Computed values

Compound; Symmetry; Case; Theory; Remark; Cell volume per atom [Å³/atom]; experiment
orthorhombic Sc2Se2Te; Immm; -; LDA; -; 25.0; -
rhombohedral CdAlF6; R-3; -; PET-MAD-S 1.6 (machine-learned potential); -; 12.7; -
trigonal RbScGeCl6; P312; (10-10) biaxial strain, ε = -0.75%; GAM; -; 31.7; -
cubic ScB3N4; P-43m; -; PET-OMAD-S (machine-learned potential); -; 7.7; -
tetragonal CaSnS2; P4/mmm; (001) biaxial strain, ε = +1.5%; r²SCAN; -; 24.5; -
rhombohedral GaAlB2N4; R3m; at p = 10 GPa; PBEsol; -; 8.1; -
Hf3Si2; P4/mbm; -; HSE03; -; 18.1; -
orthorhombic SrAgZn2In; Imm2; -; PBEsol; -; 22.0; -
BiSbAlS4Br; Cm; -1.6% biaxial strain in the (001) plane; r²SCAN+D3(BJ)-ATM; -; 23.4; -
Hf2PtNiGe2; R3m; -; MACE-MPA-0 (machine-learned potential); -; 18.2; -
rhombohedral NaRuF6; R-3; (0001) biaxial strain, ε = -0.5%; MS1; -; 15.4; -
Mo2Al2C; P63/mmc; -; r²SCAN; -; 14.5; -
SnBr2I2; C2/c; at 1.5 GPa; rVV10; -; 35.8; -
orthorhombic Hf2Sn; Cmmm; (100) biaxial strain, ε = -1%; r²SCAN+rVV10; -; 21.1; -
triclinic Cu2BiAlOSe3; P1; -; PBEsol; doubtful: it relaxed to a cell whose proportions differ from the given one's by over 8%; 20.0; -
monoclinic GaAl2BSb4; Pm; -; PET-OMAD-S (machine-learned potential); -; 25.7; -
trigonal TiSnPtSe6; P3m1; -; SCAN+rVV10; -; 23.4; -
hexagonal Ti6Al2C; P-62m; -; r²SCAN; -; 15.0; -
VMoPd; P4/nmm; -; r²SCAN; -; 14.6; -
monoclinic ZrTeS4; P2/m; -; r²SCAN+D3(BJ); -; 23.7; -
rhombohedral BaVF6; R-3m; -; SevenNet-0 (machine-learned potential); -; 14.9; -
hexagonal ZnZr3; P6_3/mmc; -; r²SCAN; -; 20.6; -
monoclinic Pt5Sn; C2/m; -; AM05; -; 15.6; -
tetragonal Ba2VO4; I4/mmm; (100) biaxial strain, ε = +2%; HSE06; -; 15.5; -
SnC5Si2; I-4; -; r²SCAN; -; 10.3; -
rhombohedral strontium hafnate; R-3; (0001) biaxial strain, ε = -1%; PET-OMAD-S (machine-learned potential); -; 14.3; -
orthorhombic Ti3Pt3SnSi2; Imm2; -; BEEF-vdW; -; 18.2; -
triclinic Lu3AgO6; P-1; -; SevenNet-l3i5 (machine-learned potential); -; 13.1; -
tetragonal HfZrSi2O8; I-4; (001) biaxial strain, ε = +2.4%; r²SCAN; -; 10.0; -
rhombohedral Li2TlSbBr6; R-3; -; GAM; -; 35.5; -
Zr6CO5; P4/mmm; -; r²SCAN; -; 13.0; -
gamma-silicon nitride; Fd-3m; +1.6% uniaxial deformation along [001]; PET-OMAD-S (machine-learned potential); -; 8.4; unstrained Si3N4 (P63/m): volume 10.42 Å³/atom (diffraction)